Calculated properties

With DFT-PBEsol, we obtain for GePbCSn in P3m1 (-1.5% biaxial strain in the (0001) plane) an average volume per atom of 22.7 Å3/atom. Calculations on HfTiB₂ in No. 11 (+0.5% (001) biaxial strain) with AM05 yield a theoretical E_g of 0.00 eV. Calculations on InGa₃Sb₄ in No. 38 with DFT-PBE (remark: doubtful: it includes the strain energy of another functional's geometry) yield an E_form of -0.14 eV atom⁻¹. Calculations on Ti₂NiAl₅ in No. 3 (pressurized to 4 GPa) with DFT-PBEsol yield a longest Ti–neighbour distance in the first coordination sphere of 2.849 Å and a ΔV/V_0 of -3.285 %. Calculations on hexagonal La2O3 in P-3m1 (+3% biaxial strain in the (0001) plane, other dimensions held) with DFT-PBE (remark: without LO-TO splitting) yield a maximum zone-center phonon frequency (no LO-TO splitting) of 411 1/cm. When unstrained La2O3 (P-3m1) is measured, the highest zone-centre phonon is 408 cm⁻¹ (single crystal, Raman spectroscopy). Calculations on Pb₂MgSe₂Te in No. 164 with vdW-DF-C09 (remark: without LO-TO splitting) yield a maximum zone-center phonon frequency (no LO-TO splitting) of 235 1/cm. With DFT-r2SCAN, we obtain for sodium bismuth disulfide in No. 141 (+3% (001) biaxial strain) a CBM effective mass of 0.17 m₀. With MACE-MPA-0 (machine-learned potential), we obtain for Zn₃Bi₂ in No. 224 (pressurized to 1.5 GPa) an average volume per atom of 27.3 Å3/atom. Calculations on GaBNP in No. 156 with rev-vdW-DF2 yield a crystallographic density D_x of 3.914 g/cc, a nearest-neighbor distance averaged over all atoms of 2.045 Å, an a-axis length of 2.593 Å, a c lattice constant of 9.141 Å and a ⟨d⟩ from the Ga site to its 9 NNs of 2.651 Å. With DFT-PBEsol, we obtain for MgCd₂ZnO₄ in No. 156 (-1.5% (0001) biaxial strain) an a-axis length of 3.345 Å, a c lattice constant of 11.38 Å, a crystallographic density D_x of 5.702 g/cc, a nearest-neighbor distance averaged over all atoms of 2.036 Å, a shortest O nearest-neighbour distance of 1.938 Å and a longest O–neighbour distance in the first coordination sphere of 2.196 Å. With DFT-PBE, we obtain for GeSi4C5 in Cm (+1.5% uniaxial strain along [010]) an a-axis length of 10.37 Å, a b of 3.176 Å, a c lattice constant of 7.655 Å, a crystallographic density D_x of 3.720 g/cc, a nearest-neighbor distance averaged over all atoms of 1.903 Å and a shortest Si nearest-neighbour distance of 1.886 Å. Calculations on a sheet of W2VS5Se with DFT (LDA) (remark: doubtful) yield an E_vac − E_F of 5.96 eV. With DFT-PBE, we obtain for AgCuIn2 in Pmmm (remark: doubtful: it includes the strain energy of another functional's geometry) an E_form of 0.13 eV atom⁻¹. Calculations on InGa₄AlP₆ in No. 156 with GFN1-xTB (tight binding) yield a compression modulus of 71 GPa. Calculations on Cs₂BaHfS₄ in No. 164 with PET-OMat-S (machine-learned potential) (remark: without LO-TO splitting) yield a maximum zone-center phonon frequency (no LO-TO splitting) of 261 1/cm. With DFT-PBEsol, we obtain for scandium orthoaluminate in No. 146 (R3 ordering, 62% unlike pairs) an E_form of -3.30 eV atom⁻¹. With r2SCANh, we obtain for layered lithium cobaltate in No. 166 (ε_[0001] = +1.5%, uniaxial) a theoretical E_g of 3.22 eV. With DFT-PBEsol, we obtain for lanthanum orthoferrite in No. 167 (ferromagnetic) an E_form of -2.51 eV atom⁻¹. Experiment gives LaFeO3 (Pnma) a formation enthalpy of -1351 kJ/mol, or -2.801 eV/atom (compiled experimental thermochemistry). Calculations on GeSiP₂Cl₂ in No. 25 with PBE+D3(BJ) yield an E_form of -0.03 eV atom⁻¹. Calculations on Hf₂TiNb₂N₅ in No. 160 with PET-OMat-S (machine-learned potential) yield a compression modulus of 262 GPa. Calculations on Hg₅Se₂Te₃ in No. 119 with DFT-PBE yield an isotropic shear modulus μ (Hill approximation) of 12.84 GPa, an E_Hill of 34.52 GPa, a C11 of 59.56 GPa, a C12 of 20.44 GPa, a C13 of 31.89 GPa and a C33 of 45.23 GPa. Calculations on rock-salt NaCl in Fm-3m (+2% uniaxial strain along [001], other dimensions held) with GW (G₀W₀@PBEsol) yield a theoretical E_g^dir of 7.905 eV. When unstrained NaCl (Fm-3m) is measured, the band gap is 8.75 eV. With EAM (force field), we obtain for alpha-zirconium (strained +1.12% in shear between [0001] and [11̄00]) an E_strain of 0.442 meV per atom and a shear stress τ of 0.539 GPa. With GFN1-xTB (tight binding), we obtain for SnSi₅C₆ in No. 146 (ε_[11̄00] = -1.5%, uniaxial) an average volume per atom of 11.5 Å3/atom. With DFT (LDA), we obtain for MoRu in No. 187 ((0001) biaxial strain, ε_∥ = +1.6%, ε_⊥ = 0) a DOS near E_F (about ±0.2 eV) of 0.957 states/eV per atom, a mean Fermi speed of 4.841 10⁵ m/s, an E_strain of 16.42 meV per atom and an average in-plane stress (σ_xx + σ_yy)/2 (tensile > 0) of 10.88 GPa. Calculations on In₂SbBi in No. 99 (-2.4% (110) biaxial strain) with DFT (LDA) yield an average volume per atom of 27.7 Å3/atom. With HSEsol, we obtain for Sr2Co2O5 in P4/mmm (spins ferromagnetic) a net magnetic moment μ of 0.67 μB/atom. With PET-OMat-S (machine-learned potential), we obtain for B₃AlAs₂Bi₂ in No. 8 an average volume per atom of 19.7 Å3/atom. With DFT-HSE06, we obtain for cubic SrTiO3 in Pm-3m (+0.75% biaxial strain in the (001) plane) a theoretical E_g of 3.28 eV. Measurements on unstrained SrTiO3 (Pm-3m) find a band gap of 3.2 eV (powder, photoelectrochemical photocurrent spectrum). Calculations on Ta2NS in Amm2 (-2.4% uniaxial strain along [010]) with PET-OMAD-S (machine-learned potential) yield an E_strain of 5.729 meV per atom and a σ_uniaxial (tensile > 0) of -5.816 GPa. Calculations on PtMoTe₄ in No. 10 with rev-vdW-DF2 yield a DOS near E_F (about ±0.2 eV) of 0.688 states/eV per atom. Calculations on In₂GaAlSb₄ in No. 6 ((100) biaxial strain, ε_∥ = +1.6%, ε_⊥ = 0) with DFT-PBEsol yield an E_strain of 4.696 meV per atom and an average in-plane stress (σ_xx + σ_yy)/2 (tensile > 0) of 1.470 GPa.